Compound & Space group & Case & Functional & Result & expt. \\
\hline
zinc-blende indium nitride & - & under 3 GPa & GGA-PBE & unit-cell edge length a 5.012 Å; density 6.795 g/cm3; ⟨dNN⟩ 2.170 Å; mean distance between the indium site and the 4 closest atoms 2.170 Å & InN (cubic, F-43m) at ambient pressure: a = 4.98 Å (300 K), density 6.97 g/cm³ (X-ray) \\
Ca3Mn7BC & P-3m1, No. 164 & - & GGA-PBE & unit-cell edge length a 5.385 Å; unit-cell parameter c 14.73 Å & - \\
Ag2Li3F5 & I4/mmm & at 6 GPa & GGA-PBEsol & unit-cell edge length a 2.861 Å; unit-cell parameter c 23.60 Å; density 5.699 g/cm3; ⟨dNN⟩ 1.996 Å; shortest bond length from Ag to its first coordination sphere 2.305 Å; longest center-to-vertex distance in the Ag coordination polyhedron 2.305 Å & - \\
ZrWMo2Se2Te6 & Pm & at 2 GPa & rev-vdW-DF2 & unit-cell edge length a 6.113 Å; lattice parameter b 3.475 Å; unit-cell parameter c 13.57 Å; density 8.010 g/cm3; ⟨dNN⟩ 2.663 Å; shortest bond length from W to its first coordination sphere 2.567 Å & - \\
ordered Ge0.25Si0.75O2 & Cmmm, No. 65 & - & GGA-PBE & unit-cell edge length a 6.049 Å; lattice parameter b 6.101 Å; unit-cell parameter c 5.494 Å; density 4.665 g/cm3; ⟨dNN⟩ 1.790 Å; shortest bond length from Ge to its first coordination sphere 1.871 Å & - \\
AlGaNSb & Pc, No. 7 & +0.5% strain applied along the [001] axis & GGA-PBE & unit-cell edge length a 6.568 Å; lattice parameter b 7.893 Å; unit-cell parameter c 5.779 Å; density 5.155 g/cm3; ⟨dNN⟩ 2.119 Å; shortest bond length from N to its first coordination sphere 1.904 Å & - \\
LiCAF (LiCAF) & - & (0001) in-plane biaxial strain of +1% & GGA-PBE & unit-cell edge length a 5.123 Å; unit-cell parameter c 9.669 Å; density 2.841 g/cm3; ⟨dNN⟩ 1.912 Å; shortest bond length from F to its first coordination sphere 1.835 Å; longest center-to-vertex distance in the F coordination polyhedron 2.053 Å & unstrained LiCaAlF6 (P-31c): a = 5.008, c = 9.643 Å; unstrained LiCaAlF6 (colquiriite, P-31c): density 2.95 g/cm³ (calculated from X-ray cell) \\
ordered W0.5Mo0.5Te2 & Pm, No. 6 & - & PBE+D3(BJ) & unit-cell edge length a 6.294 Å; lattice parameter b 3.475 Å; unit-cell parameter c 13.31 Å; density 9.015 g/cm3; ⟨dNN⟩ 2.730 Å; β (conventional cell) 90.32 degrees & - \\
ordered In0.6Al0.4P & R3m, No. 160 & - & GGA-PBEsol & unit-cell edge length a 4.039 Å; unit-cell parameter c 49.56 Å; density 3.936 g/cm3; ⟨dNN⟩ 2.443 Å; shortest bond length from Al to its first coordination sphere 2.356 Å; longest center-to-vertex distance in the Al coordination polyhedron 2.437 Å & - \\
cubic perovskite lead metastannate & - & - & GGA-PBEsol & unit-cell edge length a 4.066 Å; density 9.234 g/cm3; ⟨dNN⟩ 2.202 Å & PbSnO3 (phase not stated): density 8.1 g/cm³ \\
YSb2BN4 & Cm, No. 8 & under 6 GPa & GGA-PBEsol & unit-cell edge length a 13.81 Å; lattice parameter b 3.118 Å; unit-cell parameter c 4.744 Å; density 6.496 g/cm3; ⟨dNN⟩ 1.845 Å; average Sb-site bond length (first coordination sphere) 2.357 Å & - \\
LaZnSn & Ima2, No. 46 & - & GGA-PBEsol & unit-cell edge length a 4.693 Å; lattice parameter b 8.022 Å; unit-cell parameter c 7.985 Å; density 7.136 g/cm3; ⟨dNN⟩ 2.806 Å; shortest bond length from Zn to its first coordination sphere 2.544 Å & - \\
MnFePtCo & P4mm, No. 99 & - & GGA-PBE & unit-cell edge length a 2.894 Å; unit-cell parameter c 6.305 Å; density 11.47 g/cm3; ⟨dNN⟩ 2.528 Å & - \\
Ga2AlAs3 & P3m1, No. 156 & (0001) in-plane biaxial strain of +1.5% & GGA-PBEsol & unit-cell edge length a 4.084 Å; unit-cell parameter c 9.772 Å; density 4.602 g/cm3; ⟨dNN⟩ 2.466 Å; shortest bond length from Al to its first coordination sphere 2.463 Å; longest center-to-vertex distance in the Al coordination polyhedron 2.483 Å & - \\
Lu3Sm2Fe19B6 & P6/mmm, No. 191 & - & GGA-PBE & unit-cell edge length a 5.042 Å; unit-cell parameter c 17.09 Å & - \\
LuTlNi6O8 & Pm-3, No. 200 & - & PBE+U & unit-cell edge length a 5.658 Å & - \\
ordered Si0.625Ge0.375 & P-43m, No. 215 & (111) in-plane biaxial strain of -1.2% & GGA-PBE & unit-cell edge length a 5.530 Å; density 3.519 g/cm3; ⟨dNN⟩ 2.378 Å; shortest bond length from Ge to its first coordination sphere 2.400 Å; longest center-to-vertex distance in the Ge coordination polyhedron 2.417 Å; out-of-plane strain ε⊥ for the (111) orientation 0.459 % & - \\
magnesium silicon arsenide (MgSiAs2) & P3m1, No. 156 & - & r²SCAN & unit-cell edge length a 4.033 Å; unit-cell parameter c 6.809 Å; density 3.501 g/cm3; ⟨dNN⟩ 2.375 Å & - \\
Ta2WN3 & P-6, No. 174 & -0.75% strain applied along the [0001] axis & GGA-PBE & unit-cell edge length a 5.209 Å; unit-cell parameter c 2.896 Å; density 14.34 g/cm3; ⟨dNN⟩ 2.082 Å; shortest bond length from N to its first coordination sphere 2.042 Å; longest center-to-vertex distance in the N coordination polyhedron 2.169 Å & - \\
MoReSe3Te & P3m1 & at 3 GPa & rev-vdW-DF2 & unit-cell edge length a 3.353 Å; unit-cell parameter c 12.60 Å; density 8.752 g/cm3; ⟨dNN⟩ 2.557 Å; shortest bond length from Se to its first coordination sphere 2.521 Å; longest center-to-vertex distance in the Se coordination polyhedron 2.534 Å & - \\
InGaNAs & Pm & +1% biaxial strain in the (001) plane & GGA-PBE & unit-cell edge length a 6.661 Å; lattice parameter b 3.799 Å; unit-cell parameter c 12.76 Å; density 5.719 g/cm3; ⟨dNN⟩ 2.194 Å; shortest bond length from In to its first coordination sphere 2.186 Å & - \\
In3GaP4 & Amm2 & -1.5% biaxial strain in the (001) plane & GGA-PBEsol & unit-cell edge length a 4.017 Å; lattice parameter b 8.039 Å; unit-cell parameter c 11.73 Å; density 4.718 g/cm3; ⟨dNN⟩ 2.441 Å; shortest bond length from Ga to its first coordination sphere 2.378 Å & - \\
CaF2 & Fm-3m & - & GGA-PBEsol & unit-cell edge length a 5.418 Å; density 3.260 g/cm3; ⟨dNN⟩ 2.346 Å; shortest bond length from F to its first coordination sphere 2.346 Å; longest center-to-vertex distance in the F coordination polyhedron 2.346 Å & a = 5.46 Å (host lattice for dilute Eu2+ doping), density 3.181 g/cm³ (fcc) \\
ordered TiSi0.5Ge0.5 & P-6m2, No. 187 & (11-20) in-plane biaxial strain of +2% & GGA-PBEsol & unit-cell edge length a 3.502 Å; unit-cell parameter c 6.595 Å; density 4.781 g/cm3; ⟨dNN⟩ 2.574 Å; shortest bond length from Ti to its first coordination sphere 2.561 Å; longest center-to-vertex distance in the Ti coordination polyhedron 2.620 Å & - \\
Tb2FeAlO6 & P2_1/c, No. 14 & - & PBE+U & unit-cell edge length a 5.290 Å; lattice parameter b 5.528 Å; unit-cell parameter c 9.249 Å; β (conventional cell) 124.9 degrees & - \\
orthorhombic perovskite barium titanate & - & (001) in-plane biaxial strain of -0.8% & GGA-PBEsol & unit-cell edge length a 3.923 Å; lattice parameter b 5.609 Å; unit-cell parameter c 5.697 Å; density 6.177 g/cm3; ⟨dNN⟩ 2.071 Å; shortest bond length from Ba to its first coordination sphere 2.762 Å & BaTiO3 (Amm2): a = 3.99, b = 5.669, c = 5.682 Å (diffraction, on the paper's own axes); unstrained BaTiO3 (P4mm): density 6 g/cm³ (300 K) \\
Ta3Nb3AsP5 & Cm, No. 8 & - & GGA-PBEsol & unit-cell edge length a 11.82 Å; lattice parameter b 3.336 Å; unit-cell parameter c 10.00 Å; density 9.229 g/cm3; ⟨dNN⟩ 2.517 Å; β (conventional cell) 106.3 degrees & - \\
Mg2SnGeO6 & R3 & at 2 GPa & GGA-PBEsol & unit-cell edge length a 5.114 Å; unit-cell parameter c 13.78 Å; density 5.360 g/cm3; ⟨dNN⟩ 1.951 Å; shortest bond length from Ge to its first coordination sphere 1.875 Å; longest center-to-vertex distance in the Ge coordination polyhedron 1.972 Å & - \\
Mn3Al2O6 & Cm & - & PBE+U & unit-cell edge length a 5.447 Å; lattice parameter b 3.209 Å; unit-cell parameter c 14.62 Å; β (conventional cell) 96.70 degrees & - \\
CoNi3Ge2Si2 & Pm, No. 6 & (001) in-plane biaxial strain of +0.5% & GGA-PBEsol & unit-cell edge length a 5.318 Å; lattice parameter b 3.275 Å; unit-cell parameter c 5.694 Å; density 7.308 g/cm3; ⟨dNN⟩ 2.291 Å; shortest bond length from Ge to its first coordination sphere 2.320 Å & - \\
Mg3Al2N4 & C2/c, No. 15 & (100) in-plane biaxial strain of +3% & GGA-PBE & unit-cell edge length a 9.678 Å; lattice parameter b 7.479 Å; unit-cell parameter c 5.646 Å; density 2.973 g/cm3; ⟨dNN⟩ 2.021 Å; shortest bond length from Al to its first coordination sphere 1.901 Å & unstrained Mg3Al2N4 (hexagonal): density 3.05 g/cm³ \\
InGaO3 & R3c, No. 161 & - & GGA-PBEsol & unit-cell edge length a 5.267 Å; unit-cell parameter c 13.81 Å; density 6.981 g/cm3; ⟨dNN⟩ 1.980 Å; shortest bond length from Ga to its first coordination sphere 1.945 Å; longest center-to-vertex distance in the Ga coordination polyhedron 2.105 Å & - \\